Calculated properties

* GaNi2Pd in P4/mmm: r2SCAN+rVV10 net magnetic moment 0.23 μB per atom
* CuPtPTe2 in Cmc2_1: r2SCAN volume 21.6 Å³ per atom
* Zn5Hf in Cmmm: HSE06 (remark: without LO-TO splitting) highest zone-center phonon frequency 194 cm⁻¹
* Al4NP3 in Amm2: PBEsol (remark: without LO-TO splitting) highest zone-center phonon frequency 555 cm⁻¹
* PbFe2I6 in C2/m: r2SCAN (remark: doubtful: it includes the strain energy of another functional's geometry) formation energy -0.61 eV per atom [measured: PbFe2I6 (phase not stated): formation enthalpy = -425.1 kJ/mol]
* WCuAl4 in I4/mmm: EAM (force field) (remark: without LO-TO splitting) highest zone-center phonon frequency 298 cm⁻¹
* RuGe2 in C2/m: LDA (VWN) density of states within about 0.2 eV of the Fermi level 0.241 states/eV per atom
* cotunnite (PbCl2) in Pnma, at 2 GPa: PET-OMAD-S (machine-learned potential) (remark: without LO-TO splitting) highest zone-center phonon frequency 225 cm⁻¹
* rutile GeO2, strained +3.6% in shear between [001] and [100]: AM05 (remark: without LO-TO splitting) highest zone-center phonon frequency 810 cm⁻¹ [measured: unstrained GeO2 (rutile, P42/mnm): highest zone-centre phonon = 870 cm⁻¹ (single crystal, nonpolarized backscattering Raman)]
* beta-cristobalite SiO2 in I-42d: MACE-MPA-0 (machine-learned potential) lowest optical phonon at the zone centre (negative if imaginary) 119.8 cm⁻¹
* Pt4Cr in I4/m: SevenNet-l3i5 (machine-learned potential) (remark: not the ground state; without LO-TO splitting) highest zone-center phonon frequency 195 cm⁻¹
* TlAuI2 in C2/m, +1% uniaxial strain along [001]: r2SCAN lattice constant b 6.181 Å, lattice constant c 6.434 Å, density 6.442 g/cm³, mean distance to the nearest neighbour 2.737 Å, shortest distance from I to its first shell of neighbours 2.576 Å, longest distance from I to its first shell of neighbours 2.576 Å
* YC in R-3m: PET-OMAD-S (machine-learned potential) volume 15.6 Å³ per atom
* RbK2Cu3As2 in R-3m: LDA volume 22.8 Å³ per atom
* AlNi4Ge3 in Im-3m: optB86b-vdW volume 12.5 Å³ per atom
* Ca2CuB in R3m: rSCAN (remark: doubtful) mean Fermi velocity 3.510 10⁵ m/s
* TiSi3C4 in P-4m2: r2SCAN lowest optical phonon at the zone centre (negative if imaginary) 188.7 cm⁻¹, mean electronic relative permittivity 8.864, long-wavelength refractive index (mean over directions) 2.977
* AlTi2NbB in P4/mmm, at the lattice parameters of HfTi2AlB: PBEsol density of states within about 0.2 eV of the Fermi level 0.679 states/eV per atom
* CdRb2F4 in I4/mmm, +1.6% biaxial strain parallel to (001), zero out-of-plane strain: PBEsol energy relative to the unstrained cell 2.754 meV/atom, mean in-plane stress, positive in tension 1.369 GPa
* α-Li3BN2, pressure: 15 GPa: PBEsol lowest optical phonon at the zone centre (negative if imaginary) 101.1 cm⁻¹
* Sn3SiGe in R3m: HSE06 energy of mixing from Sn3Ge2 and Sn3Si2 in the R3m structure 2.836 meV/atom
* C2Cl4S2 in P2_1/c, pressure: 6 GPa: HSE06+D3(BJ) lowest optical phonon at the zone centre (negative if imaginary) 65.96 cm⁻¹
* Au2BaAs2 in P2_1/m: HSE06 volume 23.1 Å³ per atom
* SrSeO4 in I4_1/amd: r2SCAN+rVV10 formation energy -1.88 eV per atom [measured: SrSeO4 (P21/c): formation enthalpy = -1143 kJ/mol (298 K)]